CdCl2 in P-3m1 / r²SCAN+D3(BJ) / static dielectric constant 6
ordered Ta₀.₇₅Nb₀.₂₅C in Pmmm, orthorhombic, [001] axis strained uniaxially by +1.5% / DFT (PBEsol) (remark: doubtful: the k-mesh, or the interpolation on it, may be too coarse) / density of states within about 0.2 eV of the Fermi energy 0.318 states/eV per atom
o-hafnium(IV) oxide in Pca2₁, orthorhombic, (001)-plane biaxial strain: -1% / DFT (PBEsol) / hole effective mass (harmonic mean over directions) 2.027 m_0 / ⟨σ∥⟩ (tension positive) -5.135 GPa
Ba₆SiGeO₁₀ in I-42m, tetragonal, (110)-plane biaxial strain: -0.5% / DFT (PBEsol) / theoretical band gap 3.1 eV
TiCo₂Ni in P4/mmm, tetragonal, +1.6% biaxial strain in (100), no Poisson relaxation / r2SCAN meta-GGA (remark: doubtful) / total magnetic moment per atom 0.5 μB/atom
InGaAl2N4 in I-4, -2.4% uniaxial strain along [100] / PET-MAD-S 1.6 (machine-learned potential) / volume per atom 12 Å³ per atom
AgGaOS in Pmm2, -2.4% biaxial strain in the (010) plane / r²SCAN+D3(BJ) / density of states within about 0.2 eV of the Fermi energy 0.079 states/eV per atom
wurtzite carborundum, [11-20] axis strained uniaxially by -0.5% / r2SCAN meta-GGA / theoretical band gap 2.6 eV; vs measured: unstrained SiC (2H, P63mc): band gap = 3.2 eV
indium monobismuthide in Pmmn, orthorhombic / r2SCAN meta-GGA / heat of formation 0.0 eV per atom
P4NI in P3m1 / DFT-LDA / volume per atom 19 Å³ per atom
CrTiCN in Cm, monoclinic / LAK / volume per atom 10 Å³ per atom
InGaAl₂Sb₄ in Cm, monoclinic / PET-MAD-S 1.6 (machine-learned potential) (remark: without LO-TO splitting) / highest Γ-point phonon frequency 314 cm^-1
hexagonal close-packed elemental ruthenium / GFN1-xTB (tight binding) (remark: without LO-TO splitting) / highest Γ-point phonon frequency 197 cm^-1
Ca₂ZrSnO₆ in Fm-3m, cubic / MACE-MPA-0 (machine-learned potential) / volume per atom 14 Å³ per atom
wolframite-type scandium orthotantalate / r2SCAN meta-GGA / energy relative to the P-4m2 phase -149.0 meV/atom
SrPbRu₂O₆ in I-42m, tetragonal, +2% biaxial strain in (110), no Poisson relaxation / DFT (PBEsol) / total magnetic moment per atom 0.3 μB/atom
AlNbC2 in P63mc / optB88-vdW / heat of formation -0.1 eV per atom
CrNbN₂ in P4/mmm, tetragonal / DFT (PBE) / total magnetic moment per atom 0.6 μB/atom
Ba₂MnGe₃ in Fddd, orthorhombic / DFT (PBE) / volume per atom 28 Å³ per atom
ordered In₀.₇₅Ga₀.₂₅P in Pmmm, orthorhombic / RPBE / heat of formation 0.2 eV per atom
WMoSe₂Te₂ in P3m1, trigonal, at p = 1.5 GPa / optB88-vdW / CBM effective mass 0.45 m_0
beta-GaAlO₃, [010] axis strained uniaxially by -3% / PBE0@PBE / theoretical minimum direct band gap 5.956 eV; vs measured: GaAlO3 (alloy, R-3c): band gap = 6.45 eV (film, XPS energy-loss onset)
AlSi₂O₆ in C222, orthorhombic, (001)-plane biaxial strain: -2% / DFT (PBEsol) / lattice parameter a 4.995 Å / b-axis length 9.010 Å / lattice parameter c 5.956 Å / calculated density 2.220 g cm⁻³ / average nearest-neighbour interatomic distance 1.623 Å / shortest O–neighbor distance in the first coordination shell 1.606 Å
niobium-three-tin in Pm-3m, cubic, shear strain of +1.2% between the [001] and [110] directions / DFT-LDA / density of states within about 0.2 eV of the Fermi energy 0.995 states/eV per atom